DFT results

| compound | symmetry | case | theory | remark | average volume per atom [Å³ per atom] | experiment |
|---|---|---|---|---|---|---|
| CsBi4Te6 (cesium bismuth telluride) | C2/m, No. 12 | +1% isotropic strain within the (100) plane | DFT (PBEsol) | - | 36.6 | unstrained CsBi4Te6 (C2/m): volume = 36.49 Å³/atom (293 K, diffraction) |
| Ti2FePdSb2 (titanium iron palladium antimonide) | I-42d, No. 122 | under an applied pressure of 2.5 GPa | DFT (r2SCAN) | - | 17.9 | - |
| LiAgHgSiSe4 | Pc | - | DFT (PBEsol) | - | 24.5 | - |
| intermetallic YCrCo6 | P4/mmm, No. 123 | - | DFT (PBEsol) | doubtful | 11.9 | - |
| Ge2MgO7Ti | C2, No. 5 | - | DFT (PBEsol) | - | 11.6 | - |
| intermetallic Sr4CaCu | P4/mmm, No. 123 | - | PET-OMAD-S (machine-learned potential) | - | 40.3 | - |
| intermetallic Mg2NiCu | Fm-3m, No. 225 | - | HSE12s | - | 14.8 | - |
| Hg3ZnSe4 | Amm2 | +1.5% biaxial strain in the (100) plane | Stillinger-Weber (force field) | - | 27.2 | - |
| Hf6Al2O (hafnium aluminum oxide) | P-3m1, No. 164 | - | MACE-MPA-0 (machine-learned potential) | - | 18.3 | - |
| CuInTe2 (copper indium telluride) | Pmn2_1, No. 31 | - | DFT (r2SCAN) | - | 30.5 | CuInTe2 (I-42d): volume = 29.33 Å³/atom (diffraction) |
| AgCuGeHgSe4 | Aem2, No. 39 | - | DFT (r2SCAN) | - | 25.1 | - |
| LaFeN2 (lanthanum iron nitride) | P3_121, No. 152 | - | MACE-MPA-0 (machine-learned potential) | - | 14.0 | - |
| Mg2ZnAs2 | Ibam | - | DFT (r2SCAN) | - | 19.7 | - |
| intermetallic MoNi8 | I4/mmm, No. 139 | - | EAM (force field) | - | 11.3 | - |
| NaLaPb2O6 (sodium lanthanum lead oxide) | P4/mmm, No. 123 | - | DFT (r2SCAN) | - | 15.0 | - |
| CoAlSi (cobalt aluminum silicide) | Pnma, No. 62 | - | PET-OMat-S (machine-learned potential) | - | 13.6 | - |